compound  space group  theory  remark  result  experiment
Pd4Ca3B4C3  I4/mmm, no. 139  r2SCAN+rVV10  -  volume 13.5 Å³/atom  -
AuRbTe  Pnma, no. 62  r2SCAN+rVV10  -  volume 35.7 Å³/atom  AuRbTe (P63/mmc): volume = 32.81 Å³/atom (diffraction)
RuDyB4  Cmmm, no. 65  DFT (PBE)  4f moments left out  magnetic moment 0.00 μB/atom  -
NaCl-type HgS  -  r2SCAN+rVV10  -  bulk modulus 83 GPa  HgS (P3221): bulk modulus = 19.4 GPa (powder, high-pressure X-ray diffraction to 20 GPa)
orthorhombic LuLaO3  -  DFT (PBE)  -  theoretical least direct gap 4.16 eV  optical gap = 5.6 eV (at an unstated temperature, on a single crystal)
RhMnO3  R3, no. 146  hybrid DFT (HSE06)  -  magnetic moment 0.80 μB/atom  -
K2Mn2(SO4)3  P212121  r2SCAN+U  -  volume 13.5 Å³/atom  volume = 13.47 Å³/atom (diffraction)
Co4I3Br9  R32, no. 155  r2SCAN+rVV10  -  magnetic moment 0.00 μB/atom  -